DFT results

ZrPbPBr [Pmn21], sheet, 2 layers / optB88-vdW / electron work function: 4.48 eV
ordered NbW0.5Mo0.5S4 [No. 25], In_Nb (site 2 of 2), 1 in 4 / MACE-MPA-0 (machine-learned potential) (remark: doubtful: it includes the strain energy of another functional's geometry) / substitution energy: 4.04 eV
Ga2NiS4, V_Ga⁰ in a sheet, 28-atom cell / GGA-PBE (remark: doubtful) / electron work function: 6.20 eV
PdCo [No. 166] / GGA-PBEsol / average volume per atom: 12.7 Å^3/atom
alpha-SnO, 2D slab, 1 layer / LDA / E_form: -1.28 eV per atom
(11-20)-oriented LuLaO3 surface [No. 156], 5.6 Å film / revPBE / calculated E_g (direct): 3.392 eV; vs experiment: bulk LuLaO3 (perovskite, Pnma): optical gap = 5.6 eV
MoWNb [No. 42] / GGA-PBEsol / average volume per atom: 16.1 Å^3/atom
(11-20)-oriented CuPt-ordered GaAs0.5Sb0.5 surface, 4.2 Å film / GGA-PBEsol / valence band maximum below the vacuum level: 5.06 eV
Al2GaN3 [No. 8], V_Al⁰ (site 4 of 4), 36-atom cell / HSE06@PBE / calculated maximum gap around the Fermi energy: 2.316 eV / calculated HOMO-LUMO energy gap ΔE_HL: 0.650 eV / cell spin magnetic moment: 3 μ_B / largest atomic spin magnetic moment: 0.247 μ_B; vs experiment: Al2GaN3 (alloy, P63mc): band gap = 4.87 eV (film, optical transmittance and reflectance)
(11-20)-oriented ordered Sc0.5Ga0.5N surface [No. 156], 8.4 Å film / HSE / conduction band minimum below the vacuum level: 2.11 eV
β-Cu2P2O7 [C2/m], (110) surface, 5.2 Å film / MACE-MPA-0 (machine-learned potential) / surface energy per unit area: 0.33 J m⁻²
AlMnVC [No. 187] / PET-OMat-S (machine-learned potential) / shear modulus (VRH average): 111.5 GPa / VRH-averaged elastic modulus E: 270.1 GPa / second-order elastic constant C11: 303.3 GPa / second-order elastic constant C12: 72.68 GPa / second-order elastic constant C13: 89.38 GPa / second-order elastic constant C33: 296.7 GPa
(001)-oriented B20 AlPt surface [No. 198], 9.8 Å film / r²SCAN / DOS within ~0.2 eV of E_F: 0.312 states/eV per atom
HPbOCl [Pnma], Sb substituting for Pb, 1 in 8 / rev-vdW-DF2 / cell spin magnetic moment: 0.999 μ_B / largest atomic spin magnetic moment: 0.325 μ_B
Y2MgC2 [No. 187] / PET-OMat-S (machine-learned potential) / average volume per atom: 18.5 Å^3/atom
(010)-oriented ordered Ga0.25Al0.75N surface [No. 8], 6.3 Å film / GGA-PBEsol / valence band maximum below the vacuum level: 5.91 eV
trigonal Te [P3121], (0001) surface, 8.0 Å film / CHGNet 0.3.0+D3(BJ) (machine-learned potential) / surface energy per unit area: 0.19 J m⁻²
ordered In0.2Ga0.4Al0.4P [No. 6] / TPSS / reciprocal of the direction-averaged inverse hole effective mass: 0.290 m_e
Zr2HfS6 [No. 12], 2D slab, 2 layers / PBE+D3(BJ) / calculated E_g: 1.03 eV
Hf3CN2 [No. 182], Se_N (site 1 of 2), 25% Se / optB88-vdW / DOS within ~0.4 eV of E_F: 0.234 states/eV per atom
PdSn4 [Ccce], (001) surface, 12.8 Å film / GGA-PBEsol / surface energy per unit area: 0.80 J m⁻²
chalcopyrite GaCuSe2, Pb_Cu, under -1.6% of biaxial strain in the (001) plane, 1 in 8 / GGA-PBEsol / ⟨d_NN⟩ (dopant site, 4-fold coordination): 2.868 Å / ΔV/V (per-atom volumes): 3.120 %
InScSe3 [No. 156], 2D slab, 1 layer / LDA (remark: doubtful: it includes the strain energy of another functional's geometry) / E_form: -1.03 eV per atom
ordered Hg0.25Zn0.75S [No. 6], P_S (site 3 of 4), under +2% of biaxial strain in the (010) plane ({11-20} on the underlying hexagonal axes), 1 in 16 / LDA (remark: doubtful: it includes the strain energy of another functional's geometry) / substitution energy: 2.36 eV
ZnTe, (10-10)-cut slab, about 7 Å thick / GGA-PBEsol / valence band maximum below the vacuum level: 5.19 eV
(110)-oriented Th3B2C3 surface [No. 10], 13.0 Å film / r²SCAN / DOS within ~0.2 eV of E_F: 0.314 states/eV per atom
ZrTi2SnTe8 [P2/m] / LDA / DOS within ~0.4 eV of E_F: 0.518 states/eV per atom
(010)-oriented HfPbS3 surface [No. 62], 5.7 Å film / SevenNet-l3i5 (machine-learned potential) / surface energy per unit area: 0.46 J m⁻²
orthorhombic NiGe [No. 62] / GGA-PBE / DOS within ~0.2 eV of E_F: 0.296 states/eV per atom
(11-20)-oriented TiInAs2 surface [No. 156], 4.2 Å film / PET-OMat-S (machine-learned potential) / surface energy per unit area: 0.36 J m⁻²
(110)-oriented β-cristobalite SiO2 surface [No. 122], 7.1 Å film / GGA-PBE / conduction band minimum below the vacuum level: 3.98 eV; vs experiment: SiO2 (phase not stated): electron affinity = 0.9 eV
1T-TiTe2 [P-3m1] / r²SCAN+D3(BJ) / E_form: -0.83 eV per atom; vs experiment: formation enthalpy = -50.9 kcal/mol